DFT results

As measured, LiInO2 (tetragonal, I41/amd) has a band gap of 4.0 eV (powder, UV-vis diffuse reflectance). We ran DD-r²SCANH with spin-orbit coupling on LiInO2 (space group Fd-3m) and found that its calculated band gap Eg is 5.3 eV.
When cubic YBi₃O₆ (yttrium bismuth oxide) (space group Im3̄m) is calculated with HSE06, the calculated band gap Eg is 3.4 eV.
When Li2ScHfN3 (space group R3m) is calculated with r²SCANh, the calculated band gap Eg is 2.4 eV.
We ran HSE06 on LuSiBO5 (space group P21/c) and found that its calculated band gap Eg is 6.9 eV.
When HgAl2S4 (space group I-4) is calculated with r2SCAN, the calculated band gap Eg is 2.5 eV.
We ran HSE06 on orthorhombic TbIrSe₃ (terbium iridium selenide) (space group Cmcm) (remark: 4f levels left out) and found that its calculated band gap Eg is 0.7 eV.
When monoclinic BaAl₂As₂ (barium aluminum arsenide) (space group P2₁/c) is calculated with DD-r²SCANH with spin-orbit coupling, the calculated band gap Eg is 1.7 eV.
When Al7TiTa16O48 (space group Fmm2) is calculated with HSE06, the calculated band gap Eg is 0.5 eV.